r2SCAN+rVV10 run on hexagonal La₂O₃ finished: atomic volume = 16.2 Å^3/atom; vs experimental value: La2O3 (Ia-3): volume = 18.62 Å³/atom (diffraction)
r2SCAN+rVV10 run on Nb3Se8Cl4 in P-1 finished: volumetric mass density = 4.72 g cm⁻³, energy above the convex hull of competing phases = 22 meV per atom, cohesive energy E_c = 4.12 eV per atom
r2SCAN run on double perovskite NbScBa₂O₆, (210) surface finished: surface energy per unit area = 1.32 J m⁻²
r2SCAN run on HgMg₃S₄ in P-43m finished: enthalpy of formation = -1.28 eV per atom
PBEsol run on GaIn₃Ir₄W₄ in P-43m finished: B_0 = 215 GPa
r2SCAN run on Al2WO6 in P42/mnm finished: Fröhlich polaron coupling constant α_e of conduction-band electrons = 2.23, large-polaron binding energy E_p (electrons) = 216.6 meV, m_p* (large electron polaron) = 1.675 m_0, Fröhlich coupling constant for holes = 2.69, large-polaron binding energy E_p (holes) = 264.8 meV, phonon-renormalized hole mass (Fröhlich polaron) = 2.927 m_0
r2SCAN+rVV10 run on Be5Sb2Te4 in I-4m2, (100) surface finished: surface energy per unit area = 0.66 J m⁻²
r2SCAN run on monoclinic AgO, (111) surface finished: work function = 5.89 eV
r2SCAN run on Al₂FeSi in P6₃/mmc, neutral Fe vacancy, Fe-rich growth conditions finished: E_form = 2.76 eV
r2SCAN+rVV10 run on Ag₂Rb₄H₃I₄F₅ in P1 finished: volumetric mass density = 4.26 g cm⁻³, energy above the convex hull of competing phases = 22 meV per atom, cohesive energy E_c = 3.21 eV per atom
r2SCAN run on TiZn₄Mg₁₁S₁₆ in I-42m finished: enthalpy of formation = -1.43 eV per atom
r2SCAN+rVV10 run on SnBa₃O in P6₃/mmc finished: atomic volume = 32.2 Å^3/atom; vs experimental value: SnBa3O (Pm-3m): volume = 32.34 Å³/atom (diffraction)
r2SCAN run on Ba₅O₁₃P₃ in P6₃/m finished: elastic shear modulus = 29 GPa, E = 76 GPa
r2SCAN run on PdNb in P4/mmm finished: net spin moment = 0.00 μ_B/atom
r2SCAN run on Co₄LuB₄ in P4₂/nmc finished: volumetric mass density = 8.91 g cm⁻³, energy above the convex hull of competing phases = -10 meV per atom, DOS(E_F) = 0.33 per eV per atom
r2SCAN run on GeSiO₄ in C2 finished: net spin moment = 0.00 μ_B/atom